First-principles data

| Compound | Symmetry | System | experiment | Method | Remark | Result |
|---|---|---|---|---|---|---|
| GeSi5 | P2/c | - | - | hybrid DFT (HSE06) | - | shortest center-to-vertex distance in the Ge coordination polyhedron 2.395 Å; largest Ge–ligand distance in the first coordination shell 2.400 Å |
| BaMgYTaO<sub>6</sub> | F-43m, cubic | - | - | DFT (r2SCAN) | - | volume 12.7 Å3/atom |
| Zr3PtPdNiAl3 | P-6 | - | - | DFT (r2SCAN) | - | average DOS within approximately ±0.4 eV of the Fermi level 0.430 states/eV per atom |
| Ge<sub>4</sub>H<sub>11</sub>NO<sub>2</sub>Te | Pmn2<sub>1</sub>, orthorhombic | - | - | PBE0-1/3+SOC | - | calculated minimum direct band gap 5.123 eV |
| strontium molybdenum sulfide (SrMoS<sub>4</sub>) | I4<sub>1</sub>/amd, tetragonal | (001) plane strained biaxially by +3% | - | DFT (r2SCAN) | - | volume 30.5 Å3/atom |
| niobium molybdenum germanide (Nb<sub>4</sub>MoGe<sub>3</sub>) | I4/mcm, tetragonal | - | - | DFT (r2SCAN) | - | a 10.12 Å; length of lattice vector c 5.096 Å; mass density 8.729 g/cc; ⟨d<sub>NN</sub>⟩ 2.647 Å |
| intermetallic La<sub>2</sub>Pt<sub>4</sub>InCd<sub>3</sub> | P-4m2, tetragonal | - | - | AM05 | doubtful: it includes the strain energy of another functional's geometry | heat of formation -0.52 eV per atom |
| TlVF8 | Amm2 | - | - | WC | - | average electron effective mass 0.44 m_0 |
| SnC<sub>2</sub>N<sub>2</sub>Se<sub>2</sub> | P-1, triclinic | - | - | r2SCAN+rVV10 | - | volume 21.0 Å3/atom |
| AlIn<sub>3</sub>N<sub>3</sub>As | Pm, monoclinic | - | - | OFR2 | doubtful: it includes the strain energy of another functional's geometry | heat of formation -0.28 eV per atom |
| Ni3Zn | I4/mmm | - | - | vdW-DF | - | average DOS within approximately ±0.2 eV of the Fermi level 1.075 states/eV per atom; spin polarization P close to the Fermi level -32.95 %; maximum site-projected spin moment 0.264 Bohr magnetons |
| MnTeS<sub>2</sub> | R-3m, rhombohedral | (0001) plane strained biaxially by -1% | - | DFT (LDA) | - | average DOS within approximately ±0.2 eV of the Fermi level 0.633 states/eV per atom; mean Fermi speed 4.098 10⁵ m/s; spin polarization P close to the Fermi level -50.71 %; maximum site-projected spin moment 1.835 Bohr magnetons; K<sub>MCA</sub> (> 0 for an easy axis) -1.440 MJ/m³; orbital magnetic moment μ<sub>L</sub> of the most magnetic species 0.021 Bohr magnetons |
| zinc titanium chloride (ZnTiCl<sub>6</sub>) | Fm-3m, cubic | - | - | vdW-DF | - | volume 29.8 Å3/atom |
| ordered Hg<sub>0.25</sub>Cd<sub>0.75</sub>Se<sub>0.5</sub>Te<sub>0.5</sub> | R3m, rhombohedral | (10-10) plane strained biaxially by -2% | - | SOGGA | - | volume 30.4 Å3/atom |
| intermetallic NiCo<sub>2</sub>Cu<sub>2</sub>Al | Imm2, orthorhombic | in the unit cell of IrCo<sub>2</sub>Cu<sub>2</sub>Al | - | hybrid DFT (HSE06) | - | net magnetic moment μ 0.80 Bohr magnetons per atom |
| intermetallic CaCoSn | P4/nmm, tetragonal | - | - | DFT (r2SCAN) | - | calculated E<sub>gap</sub> 0.00 eV |
| C10H4N2S2 | P21/c | - | - | HSE06+D3(BJ) | doubtful: it includes the strain energy of another functional's geometry | heat of formation 0.19 eV per atom |
| Sn<sub>2</sub>Ge<sub>5</sub>Se<sub>3</sub>Te<sub>4</sub> | Cm, monoclinic | +3% equibiaxial strain in (100), other strain components zero | - | hybrid DFT (HSE06) | - | calculated E<sub>gap</sub> 0.39 eV |
| SrCd5Bi4 | P-3m1 | +1% uniaxial strain along [11-20] | - | DFT (r2SCAN) | - | volume 31.1 Å3/atom |
| calcium lead oxide (Ca<sub>2</sub>PbO<sub>4</sub>) | I4/mmm, tetragonal | in the unit cell of Ca<sub>2</sub>ZrO<sub>4</sub> | unstrained Ca2PbO4 (orthorhombic, Pbam): band gap 2.94 eV (powder) | hybrid DFT (HSE06) | - | calculated E<sub>gap</sub> 2.83 eV |
| Sb<sub>3</sub>Se<sub>3</sub>O | P6<sub>3</sub>/m, hexagonal | - | - | OFR2 | - | calculated E<sub>gap</sub> 0.00 eV |
| NbMo3S2Se6 | P-6m2 | - | - | r2SCAN+D3(BJ) | - | mass density 6.302 g/cc; ⟨d<sub>NN</sub>⟩ 2.504 Å; a 3.305 Å; length of lattice vector c 25.59 Å; average distance from the Nb site to its 6 nearest neighbors 2.566 Å |
| magnesium iridium indium germanide (Mg<sub>2</sub>Ir<sub>4</sub>InGe<sub>3</sub>) | P-4m2, tetragonal | - | - | PET-OMat-S (machine-learned potential) | - | volume 18.1 Å3/atom |
| cassiterite (SnO<sub>2</sub>) | - | +3% equibiaxial strain in (100), other strain components zero | - | DFT (r2SCAN) | - | mean in-plane normal stress in the tension-positive convention 13.00 GPa |
| Zr3As4 | I-43d | - | - | DFT (LDA) | - | heat of formation -1.03 eV per atom |
| chromium silver cadmium selenide (Cr<sub>4</sub>AgCdSe<sub>8</sub>) | F-43m, cubic | - | - | DFT (r2SCAN) | - | volume 22.2 Å3/atom |
| K2Cu2TiSe4 | C222 | - | - | SevenNet-l3i5+D3(BJ) (machine-learned potential) | - | heat of formation -0.96 eV per atom |
| TiPt<sub>2</sub>S<sub>3</sub>Se<sub>3</sub> | Cm, monoclinic | - | - | rev-vdW-DF2 | - | heat of formation -0.69 eV per atom |
| C<sub>3</sub>I<sub>3</sub>P<sub>3</sub> | R-3c, rhombohedral | under an applied pressure of 3 GPa | - | HSE06+D3 | - | volume 23.6 Å3/atom |
| Cu<sub>2</sub>MnSiS<sub>3</sub>Se | Cm, monoclinic | under an applied pressure of 7.5 GPa | - | PBEsol+DMFT | - | largest lasting magnetic moment of any d shell in the paramagnetic regime 4.743 Bohr magnetons; maximum instantaneous local moment of a d shell 4.771 Bohr magnetons |
| chromium antimonide (CrSb<sub>2</sub>) | Pnn2, orthorhombic | [100] axis strained uniaxially by +1% | unstrained CrSb2 (Pnnm): volume 22.59 Å³/atom (diffraction) | DFT-PBEsol | - | volume 22.0 Å3/atom |
| rutile GeO<sub>2</sub> | P4<sub>2</sub>/mnm, tetragonal | - | a = 4.396, c = 2.863 Å (tetragonal), density 6.24 g/cm³ (tetragonal) | DFT-PBEsol | - | a 4.426 Å; length of lattice vector c 2.887 Å; mass density 6.144 g/cc; ⟨d<sub>NN</sub>⟩ 1.885 Å |